Calculated properties

compound; space group; system; functional; remark; result; experiment
YBiV2O8; I-4m2; -; HSE06 hybrid DFT; -; calculated VBM–CBM gap 4.02 eV; Bi0.5Y0.5VO4 (alloy, I41/amd): band gap = 2.7 eV (diffuse reflectance onset)
CaAu2Al; P63/mmc; -; HSE06 hybrid DFT; -; V/N 21.0 Å3/atom; -
Ba4Zn3Bi3; Cm; -; optB86b-vdW; doubtful: it includes the strain energy of another functional's geometry; excess enthalpy over a mechanical mixture of Immm Ba2Zn3 and Immm Ba2Bi3 5.294 meV per atom; -
Sn2TiSe4Te2; C2/m; at 6 GPa; optB86b-vdW; -; density of electronic states g(E) within roughly 0.2 eV on either side of the Fermi level 0.418 states/eV per atom; -
KMgVO4; Cmcm; -; SCAN; -; effective mass of electrons 4.96 m₀; -
CaAg2GaGe; I4mm; -; MACE-MPA-0 (machine-learned potential); -; formation energy from the elements -0.32 eV atom⁻¹; -
calcium metatantalate; P4/mmm; on the lattice of SrTa2O6; r2SCAN meta-GGA; -; "lowest optical phonon frequency at Γ (imaginary shown as negative) -58.28 cm-1; average ε∞ 4.702; static refractive index n(0) averaged over directions 2.168"; -
Ti2TaMoNb2C6; C2; -; PET-MAD-S 1.6 (machine-learned potential); without LO-TO splitting; highest optical phonon frequency at Γ 679 cm-1; -
ordered Cd0.75Hg0.25S0.5Te0.5; P3m1; +2% uniaxial strain along [0001]; r2SCAN meta-GGA; doubtful: the gap is so narrow that the bands may be crossed or inverted; calculated VBM–CBM gap 0.02 eV; -
ordered Cs0.5Rb0.5AuO2; Amm2; -; r2SCAN meta-GGA; -; formation energy from the elements -0.89 eV atom⁻¹; -
MgAg2Cu; I4/mmm; -1.2% biaxial strain in the (110) plane; r2SCAN meta-GGA; -; "density of electronic states g(E) within roughly 0.2 eV on either side of the Fermi level 0.282 states/eV per atom; mean carrier speed at the Fermi energy 12.71 10⁵ m/s; E_strained − E_unstrained 1.961 meV per atom; half-trace of the in-plane stress tensor (compression negative) -1.702 GPa"; -
InGaAlBAs2N2; P1; -; PET-MAD-S 1.6 (machine-learned potential); doubtful: the cell and its end members may not have kept one structure; excess enthalpy over a mechanical mixture of I-4 InGaAlBAs4 and I-4 InGaAlBN4 160.6 meV per atom; -